{"compound": "MoAu5", "space_group": "C2/m", "method": "DFT (r2SCAN)", "computed band gap [eV]": 0.00}
{"compound": "KLiCu2Br4", "space_group": "#23", "system": "under uniaxial strain of +1% in the [010] direction, other dimensions fixed", "method": "hybrid DFT (HSE06)", "computed band gap [eV]": 3.47}
{"compound": "MoS3", "space_group": "Imma", "method": "revTPSS", "computed band gap [eV]": 0.00}
{"compound": "CaAg2", "space_group": "#74", "method": "hybrid DFT (HSE06)", "computed band gap [eV]": 0.00}
{"compound": "MgO (magnesium monoxide)", "space_group": "#36", "method": "DFT-PBEsol", "computed band gap [eV]": 3.37, "measured": "MgO (phase not stated): band gap 7.8 eV (bulk value, approximate)"}
{"compound": "Nb6PtAg", "space_group": "Pm-3", "method": "hybrid DFT (HSE06)", "computed band gap [eV]": 0.00}
{"compound": "LaRu2AsP", "space_group": "#107", "method": "HSE12s+SOC", "computed band gap [eV]": 0.00}
{"compound": "MgTiN2", "space_group": "#166", "system": "+1% (0001) biaxial strain", "method": "revM06", "computed band gap [eV]": 3.10}
{"compound": "MoInZn2", "space_group": "#123", "method": "hybrid DFT (HSE06)", "computed band gap [eV]": 0.00}
{"compound": "Hf2Au3Zn", "space_group": "P4mm", "method": "OFR2", "computed band gap [eV]": 0.00}
{"compound": "Pd2P4S11O", "space_group": "#3", "method": "r2SCANh", "computed band gap [eV]": 1.99}
{"compound": "Fr3At2IBr3Cl3", "space_group": "#8", "method": "hybrid DFT (HSE06)", "computed band gap [eV]": 2.94}
{"compound": "SnGe3", "space_group": "#160", "system": "+1.5% (0001) biaxial strain", "method": "DFT-PBEsol", "computed band gap [eV]": 0.00}
{"compound": "YGa6AlN8", "space_group": "#111", "method": "hybrid DFT (HSE06)", "computed band gap [eV]": 3.08}
{"compound": "CdIn2GeSb4", "space_group": "#121", "method": "hybrid DFT (HSE06)", "computed band gap [eV]": 0.21}
{"compound": "GaAl3N3P", "space_group": "#8", "system": "+3% (010) biaxial strain", "method": "hybrid DFT (HSE06)", "computed band gap [eV]": 0.00}
{"compound": "Y2N", "space_group": "#164", "method": "DFT-PBEsol", "computed band gap [eV]": 0.00}
{"compound": "MnPt5", "space_group": "#65", "method": "PBEsol+SOC", "computed band gap [eV]": 0.00}
{"compound": "1T-vanadium(IV) telluride", "space_group": "#164", "system": "sheared by +2.25% between the [1-100] and [11-20] axes", "method": "HSE12s", "computed band gap [eV]": 0.00}
{"compound": "PdAu3", "space_group": "#69", "method": "hybrid DFT (HSE06)", "computed band gap [eV]": 0.00}
{"compound": "BaSrAg4", "space_group": "#71", "method": "DFT (LDA)", "computed band gap [eV]": 0.00}
{"compound": "CuInAl3GaO8", "space_group": "R3m", "method": "evGW0@r2SCAN", "remark": "doubtful: a single step from semilocal orbitals may not be sound here", "computed band gap [eV]": 1.38}
{"compound": "kesterite copper zinc tin selenide", "space_group": "#82", "method": "r2SCAN+rVV10", "remark": "doubtful: the gap is so narrow that the bands may be crossed or inverted", "computed band gap [eV]": 0.09, "measured": "band gap 1.0 eV"}
{"compound": "wurtzite CdSe", "space_group": "P63mc", "system": "-2.25% uniaxial strain along [11-20]", "method": "SOGGA", "computed band gap [eV]": 0.50, "measured": "unstrained CdSe (wurtzite, P63mc): band gap 1.73 eV (at Γ)"}